First-principles data

compound  space group  case  method  result  measured
ordered Si0.5Ge0.25Sn0.25  P-4m2, no. 115  (001) biaxial strain, ε∥ = +2%  PBEsol  unit-cell edge length a 4.156 Å; cell length c 5.695 Å  -
HfZrSi2O8  I-4, no. 82  fluorine-on-oxygen substitution (site 1 of 2), substituted fraction x = 1/16  PBE  unit-cell edge length a 4.799 Å; cell length c 10.62 Å; mean dopant–nearest-neighbour distance 1.724 Å; ΔV/V (per-atom volumes) 1.735 %  -
ordered W0.75Mo0.25  Cmmm, no. 65  chromium-on-molybdenum substitution, 11.1% Cr-doped  PBE  unit-cell edge length a 3.173 Å; cell length b 4.480 Å; cell length c 8.979 Å; average distance from the impurity site to the 8 nearest atoms 2.721 Å; ΔV/V (per-atom volumes) -0.631 %  -
wurtzite cadmium(II) telluride  P63mc, no. 186  gallium-on-cadmium substitution, 5.56% Ga-doped  r²SCAN  unit-cell edge length a 4.632 Å; cell length c 7.597 Å; average distance from the impurity site to the 4 nearest atoms 2.796 Å; ΔV/V (per-atom volumes) -0.004 %  -
Hf3TiN4  Pm-3m  -  PBE  unit-cell edge length a 4.486 Å  -
L10 CoPt  P4/mmm, no. 123  -  PBE  unit-cell edge length a 2.691 Å; cell length c 3.726 Å; theoretical density 15.64 g/cm^3; mean nearest-neighbor separation 2.663 Å; minimum interatomic distance 2.663 Å  a = 2.691, c = 3.684 Å (diffraction); CoPt (phase not stated): density 15.7 g/cm³ (X-ray density)
wolframite-type scandium orthotantalate  -  -  PBE  unit-cell edge length a 4.832 Å; cell length b 5.748 Å; cell length c 5.153 Å; theoretical density 6.728 g/cm^3; mean nearest-neighbor separation 1.971 Å; angle between the a and c axes of the conventional cell 91.37 °  -
PtNiAlAs  Pmn21, no. 31  -  PBE  unit-cell edge length a 3.703 Å; cell length b 5.554 Å; cell length c 5.914 Å; theoretical density 9.713 g/cm^3; mean nearest-neighbor separation 2.464 Å; minimum interatomic distance 2.441 Å  -